Simulation summary

V2NbTe6 [C2/m] | r2SCAN+rVV10 (remark: doubtful: it includes the strain energy of another functional's geometry) | E_f: -0.42 eV atom⁻¹
CrNbSe4 [Pmn21] | rev-vdW-DF2 | lattice parameter along the a axis: 3.472 angstrom | cell parameter along the b axis: 5.919 angstrom | lattice constant c: 12.49 angstrom | density: 5.964 g/cm3 | mean NN distance: 2.513 angstrom | average interlayer spacing: 6.244 angstrom
Ta2O5 [C2/m], P on the O site (site 1 of 3), 5% P | revPBE (remark: doubtful: it relaxed to a cell whose proportions differ from the given one's by over 8%) | calculated widest gap in the density of states around EF: 0.577 eV | calculated energy gap between occupied and unoccupied states: 0.359 eV; vs measured: Ta2O5 (phase not stated): band gap = 4.0 eV (n-type)
Sn3C2Ge [I-4m2], neutral Sn vacancy (2-fold site), 30-atom cell | DFT (r2SCAN) | electronic DOS in a window of about ±0.4 eV centered on the Fermi energy: 0.214 states/eV per atom
clausthalite (PbSe), (110) surface plane, 4.4 Å film | hybrid DFT (HSE06) | ionization potential (IP): 5.23 eV
ordered NiGe0.5Si0.5 [Pmn21] | DFT (PBE) | electronic DOS in a window of about ±0.2 eV centered on the Fermi energy: 0.310 states/eV per atom
anatase HfO2 [I41/amd] | DFT (PBE) | volume per atom: 14.4 Å³/atom; vs measured: HfO2 (P21/c): volume = 11.53 Å³/atom (diffraction)
TiSi2O6 [C2] | DFT (PBE) | lattice parameter along the a axis: 9.481 angstrom | cell parameter along the b axis: 5.059 angstrom | lattice constant c: 5.773 angstrom | lattice parameter β (conventional cell): 91.17 degrees
alpha-quartz BeF2 | DFT (r2SCAN) | lattice parameter along the a axis: 4.670 angstrom | lattice constant c: 5.137 angstrom | density: 2.414 g/cm3 | mean NN distance: 1.546 angstrom | minimum atomic pair distance r_min: 1.546 angstrom; vs measured: a = 4.733, c = 5.179 Å (α-quartz type); BeF2 (amorphous, glass): density = 1.99 g/cm³
1T-HfSe2, 2D slab, 2 layers | r2SCAN+rVV10 | electron affinity χ: 5.06 eV
(11-20) ordered Mo0.5W0.5N surface [P-6m2], 7.1 Å film | DFT (r2SCAN) | surface energy: 2.04 J m⁻²
YScInAlO6 [R3] | DFT (LDA) | volume per atom: 11.4 Å³/atom
Pb2AlTaO6 [P4/mmm], N on the O site (next to 1 Al and 1 Ta), 1 in 18 | DFT (PBE) | lattice parameter along the a axis: 3.973 angstrom | lattice constant c: 7.987 angstrom | average of the 2 shortest interatomic distances from the doping site: 2.026 angstrom | relative change in volume per atom: 0.308 %
(111) δ-TiH2 surface [Fm-3m], 12.8 Å film | DFT (PBE) | vertical distance between the film's topmost and bottommost nuclei: 11.99 angstrom | minimum atomic pair distance r_min: 1.895 angstrom
GeSb2Te4 [R3m], neutral Te vacancy (next to 3 Sb), 28-atom cell | r2SCAN+rVV10 | average outward displacement of the defect's nearest neighbors: -0.097 angstrom | maximum host-atom displacement: 0.155 angstrom
Fe7WNi2 [Amm2] | DFT (PBEsol) | E_f: 0.03 eV atom⁻¹